DFT results

With LDA, we obtain for IrPS in Pmn21 an electron effective mass of 0.42 m₀. Calculations on GeBi2Te4 in R-3m, No. 166 ((0001) plane strained biaxially by +1%) with rev-vdW-DF2 yield a lattice parameter a of 4.402 Å, a c lattice constant of 41.01 Å, a calculated density of 7.245 g/cm3, a mean nearest-neighbour distance of 3.060 Å, a minimum distance from Bi to its nearest neighbors of 3.084 Å and a longest Bi–neighbour distance in the first coordination sphere of 3.279 Å. Measurements on unstrained GeBi2Te4 (R-3m) find a = 4.28, c = 39.2 Å (diffraction). Measurements on unstrained GeBi2Te4 (hexagonal, R-3m) find a density of 7.54 g/cm³. Calculations on PbSi5C3Ge3 in Pm, No. 6 with GGA-PBE yield a DOS within ~0.4 eV of EF of 0.171 states/eV per atom. Calculations on beta-Si3N4 (starting from the P63 structure) with GGA-PBE yield a static relative permittivity of 8.2. As measured, it has a static permittivity of 7.9 (β, ceramic, 298 K). With revPBE, we obtain for Li2TaVO6 in R3, No. 146 a computed band gap of 2.41 eV. With GGA-PBEsol, we obtain for Ba2ZrSnO6 in P4/mmm (-3% uniaxial strain along [001], other dimensions held) an electron effective mass of 0.33 m₀. Calculations on InGaAsSb in Pmm2, No. 25 with r²SCAN (remark: doubtful: it includes the strain energy of another functional's geometry) yield a formation enthalpy of -0.27 eV/atom. Calculations on PbBi6Te10 in R-3m, No. 166 ((0001) plane strained biaxially by -2.25%) with PBE+D3(BJ) yield a lattice parameter a of 4.303 Å, a c lattice constant of 104.3 Å, a calculated density of 8.153 g/cm3, a mean nearest-neighbour distance of 3.093 Å, a minimum distance from Te to its nearest neighbors of 3.045 Å and a longest Te–neighbour distance in the first coordination sphere of 3.225 Å. Measurements on unstrained PbBi6Te10 (R-3m) find a = 4.401, c = 102.538 Å (powder X-ray diffraction). With GGA-PBE, we obtain for AuCu2 in I4/mmm, No. 139 ([110] axis strained uniaxially by -1%) a DOS within ~0.2 eV of EF of 0.302 states/eV per atom, an average electron speed at the Fermi level of 10.41 10⁵ m/s, a ΔE vs. the undeformed cell of 0.710 meV/atom and a uniaxial normal stress (compression negative) of -1.374 GPa. Calculations on rocksalt GaAs in Fm-3m, No. 225 with GGA-PBE yield a formation enthalpy of -0.03 eV/atom. As measured, GaAs (zincblende, F-43m) has a formation enthalpy of -74 kJ/mol. With PW91, we obtain for LuIn3 in Pm-3m, No. 221 (remark: doubtful) an average electron speed at the Fermi level of 7.673 10⁵ m/s. With PET-OMat-S (machine-learned potential), we obtain for In2GaAsSb2 in Imm2, No. 44 a formation enthalpy of -0.14 eV/atom.